Computed values

PBEsol gives AlGaO3 (R32) a calculated band-gap energy of 3.96 eV. In the lab, AlGaO3 (alloy, R-3c) shows a band gap of 6.45 eV (film, XPS energy-loss onset).
HSE06@PBE predicts that SnSi5C6 (P3m1) (-3% uniaxial strain along [1-100]) has a calculated smallest direct gap of 3.262 eV.
LDA (VWN) gives Fe5Pt (Cmmm) an electronic DOS in a window of about ±0.2 eV centered on the Fermi energy of 0.721 states/eV per atom, a degree of spin polarisation around E_F of -38.45 % and a maximum local spin moment of 2.762 Bohr magnetons.
LDA gives ZrGeO4 (zirconium orthogermanate) (P-4m2) (under 12 GPa pressure) a calculated smallest direct gap of 1.170 eV.
HSE06 gives NbCuO3 (R-3c) (+2% (0001) biaxial strain) a calculated smallest direct gap of 1.410 eV. Experimentally, unstrained NbCuO3 (C2/m) has a smallest direct gap of 2.09 eV (powder, diffuse reflectance).
GFN1-xTB (tight binding) predicts that Ga6P3As2Sb (P3m1) has a cell volume per atom of 24.0 Å3/atom.
rev-vdW-DF2 gives SnZr2WS8 (Pm) (under 4 GPa pressure) a cell volume per atom of 20.3 Å3/atom.
PBEsol gives LuGaO3 (P63cm) a ΔE_f of -2.80 eV/atom.